According to r²SCAN+rVV10, lutetium oxybromide (LuOBr) [P4/nmm] has a frequency of the lowest-lying optic mode at the zone centre of 65 cm-1, an ω_max(Γ) with LO–TO splitting of 599 cm-1 and a minimum eigenvalue of the static dielectric tensor of 5.58. At the rev-vdW-DF2 level, mercury peroxide (HgO2) [C2/m] shows a calculated minimum direct band gap of 0.91 eV. At the r2SCAN level, RbBiS2 [R-3m] shows an ε_elec from r2SCAN of 6.87. According to r²SCAN+D4, Al2Ti3S6Cl6 [P-31m] has a calculated Kane energy parameter of the lowest vertical band-to-band transition of 2.03 eV. At the r2SCAN level, delta-Ni5Ga3 shows a shear modulus of 75 GPa and a modulus of elasticity of 198 GPa. At the r2SCAN level, BaTeO2F4 [Cm] shows a volume per atom of 15.1 A^3/atom. At the linear response in PBEsol level, TaRh3H [Pm-3m] shows an electron-phonon coupling constant λ of 0.31. At the HSE06 level, defect chalcopyrite zinc thiogallate shows a calculated band gap of 3.54 eV. At the HSE06, of the electrons alone, at long wavelengths level, molybdomenite (lead selenite) shows a birefringence Δn of 0.132 and an index of refraction (n) of 1.997. When PbSeO3 (P21/m) is measured, the refractive index is 2.12 (mineral optics). At the r2SCAN level, CsWO3(OH) [P21/c] (window: 700 1400) shows a position of the strongest Raman peak between 700 and 1400 cm⁻¹ of 701 cm-1, a Raman efficiency of the most intense line between 700 and 1400 cm⁻¹ of 651.3 10⁻⁹ per cm and steradian, a total Raman dS/dΩ (non-LO modes, 700–1400 cm⁻¹) of 1060.5 10⁻⁹ per cm and steradian, an integrated intensity of the strongest Raman peak between 700 and 1400 cm⁻¹ relative to the whole spectrum of 33 % and a highest Γ-point phonon frequency without LO–TO splitting of 3669 cm-1. According to vdW-DF3-opt2, RuAsP [Pmn21] has a magnetic moment per atom of 0.00 Bohr magnetons per atom. According to r2SCAN, ZrWRe2 [Fm-3m] has a bandwidth of hyperbolic dispersion of 0.00 eV, a C*ab of 4, a CIELAB lightness of 82, a redness (a*) of 3, a b* component in CIE L*a*b* color space of 3 and a smallest principal plasma frequency ħω_p of 3.61 eV. At the r²SCAN+rVV10 level, AgTaSe2 [P63/mmc] shows a density of 8.76 g/cm³, a crystal binding energy relative to isolated atoms of 4.83 eV atom⁻¹ and a density of states at the Fermi energy of 0.204 per eV per atom. At the r2SCAN level, ThIrTe [Imm2] shows a density of 12.96 g/cm³, a crystal binding energy relative to isolated atoms of 6.07 eV atom⁻¹ and a density of states at the Fermi energy of 0.305 per eV per atom. At the r2SCAN level, Li2PtP [P3m1] shows a volume per atom of 14.6 A^3/atom. At the r²SCAN+rVV10 level, Ba2NH [P63/mmc] shows a density of 5.33 g/cm³, a ΔE vs. competing phases of 7 meV per atom and a crystal binding energy relative to isolated atoms of 3.62 eV atom⁻¹.